First-principles data

PBEsol predicts that LiLu₂NbO₆ [P2₁/c, no. 14] ((010) plane strained biaxially by +0.8%) has an electron band mass of 1.26 m_0.
rVV10 predicts that CB4Cl6O [R3m] (at 1 GPa) (remark: doubtful) has an electron band mass of 1.88 m_0.
HSE06 gives Li₂Ba₂PBi [P6̄m2, no. 187] (remark: doubtful) an electron band mass of 0.38 m_0.
HLE17 predicts that AgZnGaS3 [Cm] (+2% biaxial strain in the (001) plane, other dimensions held) has an electron band mass of 0.24 m_0.
r2SCAN+D3(BJ) gives C₆H₄Br₂S [P2₁/c, no. 14] (at a pressure of 0.5 GPa) (remark: doubtful) an electron band mass of 3.49 m_0.
r²SCAN gives Ga₅Al₃AsSb₇ [Pmm2, no. 25] an electron band mass of 0.13 m_0.
HSE06 predicts that BaBiSbB₂O₇ [R3, no. 146] has an electron band mass of 0.60 m_0.
mBEEF gives ordered MgS₀.₁₂₅Se₀.₈₇₅ [P3m1, no. 156] an electron band mass of 0.25 m_0.
TASK predicts that Ba₂TlNbO₆ [R3̄, no. 148] has an electron band mass of 0.33 m_0.
WC gives Li3BiO4 [I-42m] an electron band mass of 0.46 m_0.
r²SCAN predicts that NaLiZrF₆ [P312, no. 149] (remark: doubtful) has an electron band mass of 5.91 m_0.
r2SCAN+D3(BJ) gives C₁₆H₂₂S₈ [P1̄, no. 2] an electron band mass of 1.86 m_0.
revTPSS gives LaSnO2Br [I4mm] an electron band mass of 0.46 m_0.
r2SCAN+D3(BJ) gives C4H6N4O3S2 [P-1] an electron band mass of 2.94 m_0.
r²SCAN gives 33R-SiC [R3m, no. 160] ((101̄0) plane strained biaxially by +2.4%) an electron band mass of 0.48 m_0. When unstrained SiC (alpha, wurtzite, P63mc) is measured, the electron mass is 0.6 m_e (300 K).
r²SCAN predicts that Rb₂InBiI₆ [R3, no. 146] has an electron band mass of 0.27 m_0.
r²SCAN predicts that SbGaBr₆ [R3̄, no. 148] has an electron band mass of 0.96 m_0.
PBEsol predicts that post-aragonite CaCO₃ (remark: doubtful) has an electron band mass of 2.40 m_0.
PBEsol+U gives delafossite AgScO₂ an electron band mass of 0.59 m_0.
r2SCAN+D3(BJ) predicts that Cl [Cmce, no. 64] has an electron band mass of 2.85 m_0.
HSE06 gives ordered In₀.₅Ga₀.₅P [P3m1, no. 156] ((0001) plane strained biaxially by -3%) an electron band mass of 0.13 m_0. In experiments on In0.5Ga0.5P (alloy, F-43m), the electron mass is 0.092 m_e (film, optically detected cyclotron resonance).
vdW-DF-cx gives Zn₄HgSeTe₄ [P1, no. 1] (+2.4% biaxial (001) strain at constant perpendicular cell length) an electron band mass of 0.06 m_0.
WC gives Ba₅P₂OSe [P4/mmm, no. 123] an electron band mass of 0.27 m_0.
AM05 predicts that BaNiF₆ [R3̄m, no. 166] ((0001) plane strained biaxially by +1.5%) (remark: doubtful) has an electron band mass of 2.35 m_0.